MgCdSnSe2S (space group Cm) by hybrid DFT (HSE06) → ΔH$_{f}$ -0.79 eV atom⁻¹
HfSn2S4Se2 (space group P-3m1) by optB86b-vdW → computed direct band gap 1.094 eV
hexagonal lithium peroxide, (10-10)-plane biaxial strain: -0.8% by DD-PBE0 → computed band gap 5.88 eV [experiment: unstrained LiO (P63/mmc): optical gap 3.0 eV (powder, 295 K, UV/Vis diffuse reflectance)]
CuPdCd$_{2}$P$_{2}$ (space group P-6m2) by DFT-PBEsol → ΔH$_{f}$ -0.04 eV atom⁻¹
AlIn$_{2}$Ir$_{3}$ (space group P4/mmm) by PET-OMat-S (machine-learned potential) (remark: without LO-TO splitting) → maximum zone-center phonon frequency (no LO-TO splitting) 344 cm⁻¹
CaFe2I6 (space group C2/m), on the lattice of PbFe2I6 by r²SCAN+rVV10 → maximum atom-resolved spin moment 3.587 μ_B
Li2BrClF8 (space group P-4) by DFT (r2SCAN) → maximum zone-centre vibrational frequency of the computational cell 576.8 cm⁻¹, excess enthalpy over a mechanical mixture of I-4 LiBrF$_{4}$ and I-4 LiClF$_{4}$ 1.476 meV atom⁻¹
AlRuBiLaO$_{6}$ (space group R3), at 12 GPa by SevenNet-0 (machine-learned potential) (remark: without LO-TO splitting) → maximum zone-center phonon frequency (no LO-TO splitting) 744 cm⁻¹
CoK$_{2}$F$_{2}$Br$_{2}$ (space group C2/m), (001)-plane biaxial strain: +2% by CHGNet 0.3.0 (machine-learned potential) → total energy per atom referenced to zero strain 1.646 meV atom⁻¹, avg. in-plane stress (+ = tension) 0.541 GPa
ZnPdV$_{4}$ (space group P4/mmm) by DFT-PBEsol → electronic density of states near the Fermi level (within about 0.2 eV) 1.058 states/eV per atom
In4AlGaP2As4 (space group Cm), +1.5% biaxial strain in the (001) plane, other dimensions held by DFT (r2SCAN) (remark: without LO-TO splitting) → maximum zone-center phonon frequency (no LO-TO splitting) 342 cm⁻¹
InGaPSb (space group Pmm2) by DFT-PBEsol (remark: without LO-TO splitting) → maximum zone-center phonon frequency (no LO-TO splitting) 307 cm⁻¹
Ir$_{2}$MoTi$_{3}$ (space group Cmmm), (001)-plane biaxial strain: +0.5% by DFT (r2SCAN) → cell volume per atom 15.0 Å^3/atom
wolframite-type ScTaO4 (space group P2/c) by vdW-DF-cx → cell volume per atom 11.6 Å^3/atom
GaNi$_{2}$Ca$_{2}$ (space group C2/m) by DFT-PBEsol → electronic density of states near the Fermi level (within about 0.4 eV) 0.584 states/eV per atom
NbLa$_{2}$AsO$_{8}$ (space group I-4m2) by DFT-PBEsol → cell volume per atom 15.5 Å^3/atom